Cd2V2O7 (space group C2/m)
functional: r²SCAN+U
magnetic moment per atom: 0.0 Bohr magnetons per atom

6H-MnCsF3
functional: r²SCAN+rVV10
density: 4.92 g/cm^3
energy relative to competing phases: -18 meV/atom
crystal binding energy relative to isolated atoms: 4.41 eV atom⁻¹

Al2InRb (space group C2, no. 5)
functional: r2SCAN
density: 3.62 g/cm^3
energy relative to competing phases: 34 meV/atom
crystal binding energy relative to isolated atoms: 2.67 eV atom⁻¹

chalcopyrite AgTlTe2
functional: r²SCAN+rVV10
theoretical band gap Eg: 0.0 eV
experiment: AgTlTe2 (phase not stated): band gap = 0.6 eV

Be2Li10O7 (space group P-1, no. 2)
functional: PBE
density: 2.05 g/cm^3
crystal binding energy relative to isolated atoms: 4.40 eV atom⁻¹

In3Na4I13 (space group R3m, no. 160)
functional: PBE
volume: 82 Å3/atom

CsNa2BO3 (space group Pmmn)
functional: PBE0
Eg (PBE0): 5.94 eV

NiB (space group Cmcm, no. 63)
functional: r2SCAN
E_f: -0.2 eV atom⁻¹
experiment: formation enthalpy = -46 kJ/mol, or -0.2384 eV/atom (quoted from thermochemical reference data)